Task: estimate the PBE+D3(BJ) result for monoclinic ScAgI4 (P2/m) (remark: without LO-TO splitting).
Answer: highest-frequency Γ mode without LO–TO splitting 231 cm⁻¹

Task: estimate the HSE06 hybrid DFT result for tetragonal Li3AuO3 (P4_2/mnm) (using the Li3CuO3 cell parameters).
Answer: calculated minimum vertical band gap 3.761 eV

Task: estimate the PBE+U result for orthorhombic Eu2CrC2 (Pnma).
Answer: volume per atom 19 A^3/atom

Q: What does PBE+D3(BJ) give for monoclinic ordered Hf0.5Zr0.5S2 (C2/m) (-1% equibiaxial strain in (100))?
A: The first-shell Hf bond distance (max.) is 2.531 Å and the lattice strain perpendicular to the (100) planes is 0.377 %.

Q: What does GGA-PBEsol give for trigonal ordered WSe0.25Te1.75 (P3m1) (remark: doubtful: it includes the strain energy of another functional's geometry)?
A: The formation energy is -0.1 eV per atom.

Task: estimate the GGA-PBEsol result for cubic SrVO3 (under biaxial strain of +2.4% in the (110) plane, other dimensions fixed).
Answer: DOS within ~0.2 eV of E_F 0.337 states/eV per atom, maximum local spin moment 0.000 μB, strain energy per atom 17.23 meV atom⁻¹ and average in-plane stress (tensile positive) 10.17 GPa

Q: What does GGA-PBE give for ε-NbN (initial symmetry P63/mmc)?
A: The volume per atom is 11 A^3/atom.
In the lab, NbN (Fm-3m) shows a volume of 10.50 Å³/atom (diffraction).

Q: What does r2SCAN+D3(BJ) give for LaYAl2O6 (R32) (+1.2% uniaxial strain along [11-20]) (remark: doubtful: the cells may differ in a second way, such as a distortion that only some of them made, so their differences needn't come from the stated change)?
A: The lowest optical phonon frequency at Γ (imaginary shown as negative) is -83.93 cm⁻¹ and the mean electronic dielectric constant ε_∞ is 4.158.